compound, symmetry, case, functional, remark, result, measured
LuBiAl2O6, "P4/mmm, No. 123", -, r2SCAN+rVV10, -, electron effective mass 0.43 m_e, -
PbCdSe2, "Pmn2_1, No. 31", -, PET-MAD-S 1.6 (machine-learned potential), without LO-TO splitting, highest zone-center phonon 181 cm-1, -
gallium, "Cmce, No. 64", under 8 GPa pressure, r2SCAN meta-GGA, -, volume 17.6 Å³/atom, Ga (Cmce) at ambient pressure: volume 19.47 Å³/atom (diffraction)
TaNbCN, P4/mmm, -1.2% biaxial strain in the (100) plane, revPBE, -, density of states within about 0.2 eV of the Fermi level 0.399 states/eV per atom; mean Fermi velocity 8.526 10⁵ m/s, -
In3BN4, Cm, -, DFT-LDA, -, density 6.816 g/cm³; mean distance to the nearest neighbour 1.838 Å; lattice constant a 11.83 Å; lattice constant b 3.319 Å; lattice constant c 5.677 Å; β of the conventional cell 116.0 °, -
Sn2CSi5, "Cmm2, No. 35", -, DFT (PBE), -, formation energy 0.35 eV/atom, -
BaEu3O4, "Pm-3m, No. 221", -, DFT (PBE), -, Poisson's ratio (Hill average) 0.248; longitudinal speed of sound in a polycrystal 4.498 km/s; transverse speed of sound in a polycrystal 2.605 km/s; elastic Debye temperature 330.3 K, -
Zr2HfTiO8, "P1, No. 1", +0.5% biaxial strain parallel to (100), DFT-LDA, -, electron effective mass 2.25 m_e, -
GaAlN2, P3m1, -, PET-OMAD-S+D3(BJ) (machine-learned potential), -, volume 10.7 Å³/atom, -
WAsBr, "P-6m2, No. 187", under 6 GPa pressure, PBE+D3(BJ), -, lattice constant a 3.075 Å; lattice constant c 13.02 Å; density 10.55 g/cm³; mean distance to the nearest neighbour 2.604 Å; shortest distance from As to its first shell of neighbours 2.577 Å; longest distance from As to its first shell of neighbours 2.577 Å, -
Mn3Ru3Ge2, "Amm2, No. 38", -, r2SCAN+rVV10, -, density of states within about 0.2 eV of the Fermi level 0.678 states/eV per atom; spin polarisation near the Fermi level -7.60 %; largest spin moment on one atom 3.660 μB, -
WRuSi4, "C2/m, No. 12", -, DFT-LDA, -, formation energy -0.35 eV/atom, -
YTiSi, "P4/nmm, No. 129", -, RPBE, -, formation energy -0.68 eV/atom, -
ScGaO3, "Cm, No. 8", -1.6% biaxial strain parallel to (010), DFT (PBE), -, volume 11.3 Å³/atom, -
InAlNSb, "R3m, No. 160", -2% biaxial strain parallel to (0001), r2SCAN meta-GGA, doubtful, mean Fermi velocity 4.444 10⁵ m/s, -
Ba3HfTi2O9, "Amm2, No. 38", +1.2% strain applied along the [001] axis, r2SCAN meta-GGA, -, "energy relative to the unstrained cell 1.041 meV/atom; uniaxial stress, positive in tension 2.341 GPa", -
WSSe, "P-3m1, No. 164", -, PBE+D3(BJ), doubtful: the gap is so narrow that the bands may be inverted, electron effective mass 0.67 m_e, -
ScAl4BN6, "P3m1, No. 156", -, DFT (PBEsol), -, volume 10.3 Å³/atom, -
rhenium ditelluride, -, two-dimensional crystal, DFT (PBE), -, work function 3.65 eV, -
Mn2Fe2PtNi3, "Amm2, No. 38", "uniaxially strained by +1% along [100], zero transverse strain", DFT (PBEsol), -, mean distance to the nearest neighbour 2.500 Å; shortest distance from Mn to its first shell of neighbours 2.493 Å; longest distance from Mn to its first shell of neighbours 2.656 Å, -
NbV2MoS6, "R3, No. 146", -, r2SCAN meta-GGA, doubtful: it relaxed to a cell whose proportions differ from the given one's by over 8%, magnetic moment 0.46 μB/atom, -
Ge3Si3N8, P-6, -2% biaxial strain in the (0001) plane, HSE06@PBE, -, computed smallest direct gap 4.803 eV, -
CaZnO2, "P-4m2, No. 115", -, DFT (PBEsol), -, computed smallest direct gap 1.861 eV, -
TiMoN2, "P-6, No. 174", "ε_biax = +1.6% in the (0001) plane, all other strains zero", PET-OMat-S (machine-learned potential), -, "energy relative to the unstrained cell 10.79 meV/atom; mean in-plane stress, positive in tension 9.697 GPa", -
ZnCrF6, "R-3, No. 148", using the ZnPtF6 cell parameters, DFT (PBEsol), -, magnetic moment 0.25 μB/atom, -
SnSiO4, "F-43m, No. 216", using the TiSiO4 cell parameters, DFT-LDA, -, computed smallest direct gap 3.887 eV, -
BiSb5Se9, -, "sheet, +1.6% uniaxial strain in its plane, at right angles to a shortest lattice vector", DFT (PBEsol), -, electron affinity 5.05 eV, -
SrMn2As2, "P-3m1, No. 164", +1.6% biaxial strain parallel to (0001), SevenNet-l3i5 (machine-learned potential), -, "energy relative to the unstrained cell 3.309 meV/atom; mean in-plane stress, positive in tension 1.480 GPa", -
IrAgO3, "Fd-3m, No. 227", -, r2SCAN meta-GGA, -, density of states within about 0.4 eV of the Fermi level 0.607 states/eV per atom, -
MoWO6, "Amm2, No. 38", "ε_biax = +1.6% in the (001) plane, all other strains zero", DFT (PBE), -, electron effective mass 0.47 m_e, -
wurtzite SnC, P63mc, -, DFT-LDA, -, computed smallest direct gap 1.258 eV, -
In3GaSe4, "P3m1, No. 156", -, MACE-MPA-0+D3(BJ) (machine-learned potential), -, lowest optical phonon at the zone centre (negative if imaginary) 17.43 cm⁻¹, -